{"formula": "wurtzite beryllia", "sg": "P63mc, hexagonal", "xc": "r2SCAN0", "elastic stiffness constant C33 [GPa]": 526, "elastic stiffness constant C44 [GPa]": 156, "elastic stiffness constant C66 [GPa]": 176, "experimental value": "C33 = 491.6 GPa (single crystal, 300 K), C44 = 145 GPa (from X-ray data), C66 = 167 GPa (from X-ray data)"}
{"formula": "bcc iron", "sg": "Im-3m, cubic", "xc": "DFT-PBEsol", "elastic stiffness constant C33 [GPa]": 329, "elastic stiffness constant C44 [GPa]": 134, "elastic stiffness constant C66 [GPa]": 134, "experimental value": "C44 = 118 GPa (single crystal, 300 K)"}
{"formula": "chalcopyrite AGSe", "sg": "I-42d, tetragonal", "xc": "DFT-HSE06", "elastic stiffness constant C33 [GPa]": 66.4, "elastic stiffness constant C44 [GPa]": 25.1, "elastic stiffness constant C66 [GPa]": 28.1, "experimental value": "C33 = 70.7 GPa (inelastic neutron scattering), C44 = 21.2 GPa (inelastic neutron scattering), C66 = 24.7 GPa (inelastic neutron scattering)"}
{"formula": "Re2P", "sg": "Pnma, orthorhombic", "xc": "revTPSS", "elastic stiffness constant C33 [GPa]": 554, "elastic stiffness constant C44 [GPa]": 237, "elastic stiffness constant C66 [GPa]": 194}
{"formula": "B6O", "sg": "R-3m", "xc": "AM05", "elastic stiffness constant C33 [GPa]": 464, "elastic stiffness constant C44 [GPa]": 178, "elastic stiffness constant C66 [GPa]": 231}
{"formula": "NaMgF3", "sg": "Pnma", "xc": "vdW-DF-cx", "elastic stiffness constant C33 [GPa]": 117, "elastic stiffness constant C44 [GPa]": 39.3, "elastic stiffness constant C66 [GPa]": 44.3}
{"formula": "zinc-blende indium(III) arsenide", "sg": "F-43m, cubic", "xc": "rVV10", "elastic stiffness constant C33 [GPa]": 67.6, "elastic stiffness constant C44 [GPa]": 31.4, "elastic stiffness constant C66 [GPa]": 31.4, "experimental value": "C44 = 39.59 GPa (zincblende, 298 K, n-type, ultrasound)"}
{"formula": "lithium metagermanate", "sg": "Cmc21, orthorhombic", "xc": "DFT (LDA)", "elastic stiffness constant C33 [GPa]": 142, "elastic stiffness constant C44 [GPa]": 54.1, "elastic stiffness constant C66 [GPa]": 37.1}